DFT results

formula & symmetry & system & expt. & method & volume [Å³ per atom] \\
\hline
Ge3Ga3Sb3SeS2 & #157 & - & - & rVV10 & 27 \\
SrPdAuSiGe & #5 & - & - & PBEsol & 19 \\
Al2B & #164 & - & - & LDA & 12 \\
Pt2PdAl & Fmmm & - & - & PBEsol & 14 \\
Ba2MgInAl6 & C222 & - & - & MS2 & 25 \\
AuLi2Zn & #216 & - & - & PBEsol & 14 \\
MgRuPd2 & #123 & - & - & r2SCAN & 15 \\
Ti2CoAl3 & #166 & at 4 GPa & - & MS-PBEl & 14 \\
CN & #58 & -0.5% uniaxial strain along [010] & - & HSE06 & 6 \\
inverse perovskite Ba3PbO & - & - & volume 32.54 Å³/atom (diffraction) & PBEsol & 32 \\
tetragonal silver indium disulfide & - & - & volume 24.16 Å³/atom (diffraction) & B3LYP & 26 \\
CuHg2AlTe4 & I-42m & - & - & LDA & 29 \\
La6MoSe12 & #148 & - & - & PET-OMAD-S (machine-learned potential) & 28 \\
ordered CdS0.2Se0.6Te0.2 & #160 & -1.2% uniaxial strain along [11-20] & - & PBE0+SOC & 29 \\
ordered CdS0.75Se0.25 & #156 & - & - & Stillinger-Weber (force field) & 26 \\
ordered PbS0.6Se0.4 & #166 & -3% uniaxial strain along [0001] & - & r2SCAN+rVV10 & 27 \\
MgMnCo2 & #123 & - & - & PET-OMat-S (machine-learned potential) & 13 \\
ZnAg2SiS4 & #31 & - & - & SevenNet-l3i5 (machine-learned potential) & 21 \\
As4Se4IBr3 & Cm & - & - & MACE-MPA-0+D3(BJ) (machine-learned potential) & 28 \\
NbRh3Ga2 & #123 & - & - & r2SCAN & 14 \\
Sr2LuPO6 & Fm-3m & started as Fm-3m & - & LDA & 11 \\
ordered NbS0.5Se1.5 & #156 & - & - & LDA & 19 \\
PdZr2 & #140 & - & PdZr2 (I4/mmm): volume 19.87 Å³/atom (diffraction) & BLYP & 21 \\
In4NP3 & #156 & - & - & MACE-MPA-0 (machine-learned potential) & 24 \\